DFT results

Ti3C2Ge (P63/mmc) (-1.6% biaxial strain in the (0001) plane) was studied in DFT (PBEsol), where its volume equals 11.8 Å³/atom.
Within DFT (PBE), Ta₂NbMoC₄ (Cm) (+1.6% biaxial strain in the (001) plane) is found to have a longest distance from C to its first shell of neighbours of 2.308 Å and a strain normal to the (001) plane of -0.881 %.
Within DFT (PBE), Hf3ZrO8 (P1) (+4.5% shear strain between [010] and [001]) is found to have an electron effective mass of 1.46 m_e.
Cd₂InGaAl₂O₈ (Pm) was studied in DFT (PBE), where its calculated smallest direct gap equals 1.030 eV.
RhCuAl₄ (I422) was studied in SCAN, where its calculated band gap equals 0.00 eV.
Within DFT (PBEsol), TaRuNiCo (Pmmm) is found to have a magnetic moment of 0.21 μB/atom.
Within HSEsol, GeTi₂O₆ (C222) is found to have a calculated smallest direct gap of 5.298 eV.
TiMoRh₃Co₃ (P4mm) (-0.8% biaxial strain in the (001) plane) was studied in SCAN, where its calculated band gap equals 0.00 eV.
hexagonal diamond Si was studied in Stillinger-Weber (force field), where its volume equals 20.0 Å³/atom. Experimentally, Si (Fd-3m) has a volume of 20.02 Å³/atom (diffraction).
Within DFT-LDA, ZrNi₅ (F4̄3m) is found to have a density of states within about 0.2 eV of the Fermi level of 1.111 states/eV per atom.
Within DFT (PBEsol), FePdPt₂ (Pmmm) (+1.5% shear strain between [010] and [100]) is found to have a density of states within about 0.4 eV of the Fermi level of 1.006 states/eV per atom, a largest spin moment on one atom of 3.222 μB, an energy relative to the unstrained cell of 1.198 meV/atom and a shear stress of 1.812 GPa.
Within DFT (PBEsol), CaCuOS (Pmmm) (at 5 GPa) is found to have a volume of 15.3 Å³/atom.
RuCoZnSi (F4̄3m) (at 6 GPa) was studied in DFT (r2SCAN), where its calculated band gap equals 0.00 eV.
defect chalcopyrite CdAl2S4 (I-4) (+2.4% biaxial strain in the (110) plane) was studied in PBE0@PBE, where its calculated band gap equals 4.38 eV. As measured, CdAl2S4 (I-4) has an optical gap of 3.94 eV (assuming a direct transition, at 85 K, from optical transmittance and reflectance, on a single crystal).
CaF₂ (Fm3̄m) (+1% biaxial strain in the (001) plane) was studied in PW91, where its calculated smallest direct gap equals 7.259 eV. When unstrained CaF2 (fluorite, Fm-3m) is measured, the smallest direct gap is 11.7 eV (single crystal, Γ15-Γ1 interband transition, above exciton peak, reflection spectra).
Within PET-MAD-S 1.6 (machine-learned potential), HfTaNb2N4 (P3m1) is found to have a lowest optical phonon at the zone centre (negative if imaginary) of 102.8 cm⁻¹.
La2RuAlO6 (I4/m) was studied in DFT (PBE) (remark: doubtful: it includes the strain energy of another functional's geometry), where its formation energy equals -2.64 eV/atom.
Within DFT (PBEsol), BiScAl2O6 (R3) is found to have a hole mass (harmonic mean over directions) of 1.492 m_e.
TiCu (P4/mmm) was studied in DFT (PBEsol), where its mean Fermi velocity equals 2.755 10⁵ m/s and its largest spin moment on one atom equals 0.495 μB.
IrPtNi₂Si₄ (Pm) was studied in BLYP, where its density of states within about 0.2 eV of the Fermi level equals 0.314 states/eV per atom.
Within DFT (PBEsol), Ag₁₁CuSn₄ (Amm2) (+0.8% biaxial strain in the (001) plane) is found to have a density of states within about 0.4 eV of the Fermi level of 0.262 states/eV per atom, an energy relative to the unstrained cell of 0.855 meV/atom and a mean in-plane stress, positive in tension of 0.783 GPa.
Within LAK, RhPt₂Ni (P3m1) (on the lattice of CoPt2Ni) is found to have a calculated band gap of 0.00 eV.
Within WC, yuanjiangite (AuSn) is found to have a density of states within about 0.2 eV of the Fermi level of 0.318 states/eV per atom and a mean Fermi velocity of 11.40 10⁵ m/s.
Within DFT (PBE), TaNb₄N₅ (R3̄m) (at 3 GPa) is found to have a change in volume of -0.950 %.
Within DFT (PBEsol), a two-dimensional (2D) nanosheet of ZrSSe (-1.6% biaxial strain in its plane) is found to have a hole mass (harmonic mean over directions) of 0.183 m_e, an energy relative to the unstrained cell of 5.893 meV/atom and a mean in-plane stress, positive in tension of -1.507 N/m.
Within DFT-LDA, CdSnS₂ (P4mm) (at 0.5 GPa) is found to have a mean Fermi velocity of 3.937 10⁵ m/s.
Within revPBE, rock-salt GeSe (Fm-3m) (+1.5% biaxial strain in the (001) plane) is found to have an energy relative to the unstrained cell of 4.146 meV/atom and a mean in-plane stress, positive in tension of 1.856 GPa.
rhombohedral Al₄C₃ (+3% biaxial strain in the (0001) plane, other dimensions held) was studied in PW91, where its calculated smallest direct gap equals 1.970 eV.
Within r2SCAN+SOC, Ba2ZrSnO6 (Fm-3m) is found to have an electron effective mass of 0.46 m_e.
Within DFT (r2SCAN), HfGeO4 (I41/a) (+2.25% uniaxial strain along [110], other dimensions held) is found to have an energy relative to the unstrained cell of 6.719 meV/atom and a uniaxial stress, positive in tension of 9.114 GPa.
Within DFT (r2SCAN), tetragonal BaO₂ is found to have an electron effective mass of 0.57 m_e.
Within PET-MAD-S 1.6 (machine-learned potential), CsCl-type CdAu is found to have a bulk modulus of 100 GPa.